As measured, TaKO3 (Pm-3m) has a Debye temperature of 594 K (cubic perovskite, from elastic constants, low-temperature limit). Within PBE+D3, TaKO$_{3}$ (Pm$\bar{3}$m) is found to have a longitudinal sound velocity of 7.24 km s⁻¹, a transverse acoustic velocity of 4.27 km s⁻¹ and a T$_{D}$ of 597 K.
Measurements on B6P (R-3m) find a Debye temperature of 1160 K (boron carbide type, from elastic constants, sound velocities). Within revPBE, B$_{6}$P (R$\bar{3}$m) is found to have a longitudinal sound velocity of 13.2 km s⁻¹, a transverse acoustic velocity of 8.57 km s⁻¹ and a T$_{D}$ of 1350 K.
Measurements on Au (Fm-3m) find a longitudinal speed of sound of 3.24 km/s (polycrystal, 295 K), a transverse speed of sound of 1200 m/s (293 K, hard-drawn) and a Debye temperature of 164 K (calorimetric). Within r2SCAN+D3, Au is found to have a longitudinal sound velocity of 3.20 km s⁻¹, a transverse acoustic velocity of 1.07 km s⁻¹ and a T$_{D}$ of 139 K.
Measurements on Ni2LuB2C (I4/mmm) find a Debye temperature of 360 K (calorimetric, specific heat). Ni$_{2}$LuB$_{2}$C (I4/mmm) was studied in rev-vdW-DF2, where its longitudinal sound velocity equals 5.87 km s⁻¹, its transverse acoustic velocity equals 2.96 km s⁻¹ and its T$_{D}$ equals 446 K.
When NbO2 (I41/a) is measured, the longitudinal speed of sound is 7.832 km/s (tetragonal, 296 K, Hill average from single-crystal constants, ultrasonic pulse), the transverse speed of sound is 4.069 km/s (tetragonal, 298 K, Hill average from single-crystal constants, ultrasonic pulse) and the Debye temperature is 591 K (single crystal, 295 K, from elastic constants, ultrasonic pulse transit times). Within r2SCAN+D3, alpha-NbO2 (I41/a) is found to have a longitudinal sound velocity of 7.84 km s⁻¹, a transverse acoustic velocity of 3.93 km s⁻¹ and a T$_{D}$ of 574 K.
When GaSb (F-43m) is measured, the longitudinal speed of sound is 4.3 km/s, the transverse speed of sound is 2.52 km/s and the Debye temperature is 269 K (zincblende, calorimetric, low-temperature limit). Within BLYP, zinc-blende GaSb (F-43m) is found to have a longitudinal sound velocity of 3.78 km s⁻¹, a transverse acoustic velocity of 2.31 km s⁻¹ and a T$_{D}$ of 238 K.
Experimentally, PtHg (phase not stated) has a Debye temperature of 206 K (from two-phase Hg63Pt37 sample, Mössbauer recoil-free fraction). Within vdW-DF-cx, PtHg (P4/mmm) is found to have a longitudinal sound velocity of 3.47 km s⁻¹, a transverse acoustic velocity of 1.47 km s⁻¹ and a T$_{D}$ of 190 K.
In the lab, InCuSe2 (I-42d) shows a longitudinal speed of sound of 3.77 km/s (diamond-like, literature experiment), a transverse speed of sound of 2.1 km/s (diamond-like, literature experiment) and a Debye temperature of 222 K. Within vdW-DF3-opt2, alpha-InCuSe$_{2}$ is found to have a longitudinal sound velocity of 3.89 km s⁻¹, a transverse acoustic velocity of 1.91 km s⁻¹ and a T$_{D}$ of 216 K.
When PbTe (Fm-3m) is measured, the longitudinal speed of sound is 2807 m/s, the transverse speed of sound is 1.61 km/s (300 K, ultrasonic pulse-echo) and the Debye temperature is 136 K (from elastic constants, ultrasonic wave velocity). Within r2SCAN+D4, altaite (PbTe) is found to have a longitudinal sound velocity of 3.07 km s⁻¹, a transverse acoustic velocity of 1.83 km s⁻¹ and a T$_{D}$ of 176 K.
Experimentally, GaTlTe2 (I4/mcm) has a Debye temperature of 155 K (TlSe type). GaTlTe$_{2}$ (I4/mcm) was studied in PBE+D3, where its longitudinal sound velocity equals 2.62 km s⁻¹, its transverse acoustic velocity equals 1.51 km s⁻¹ and its T$_{D}$ equals 160 K.
In the lab, NiZr2 (I4/mcm) shows a longitudinal speed of sound of 4.3 km/s (tetragonal CuAl2-type, 300 K, ultrasonic sound velocity), a transverse speed of sound of 1.801 km/s (tetragonal CuAl2-type, 300 K, ultrasonic sound velocity) and a Debye temperature of 221 K (calorimetric, ac calorimetry). Within BEEF-vdW, C16 NiZr$_{2}$ is found to have a longitudinal sound velocity of 4.48 km s⁻¹, a transverse acoustic velocity of 1.64 km s⁻¹ and a T$_{D}$ of 205 K.
In the lab, Mn2SiO4 (Pnma) shows a longitudinal speed of sound of 6.988 km/s (olivine, single crystal, 298 K, Hill average of single-crystal constants, resonance), a transverse speed of sound of 3.636 km/s (olivine, single crystal, 298 K, Hill average of single-crystal constants, resonance) and a Debye temperature of 535.2 K (olivine, single crystal, 298 K, from elastic constants, Hill average of single-crystal constants, resonance). Within rev-vdW-DF2, tephroite (Mn$_{2}$SiO$_{4}$) is found to have a longitudinal sound velocity of 6.56 km s⁻¹, a transverse acoustic velocity of 3.23 km s⁻¹ and a T$_{D}$ of 473 K.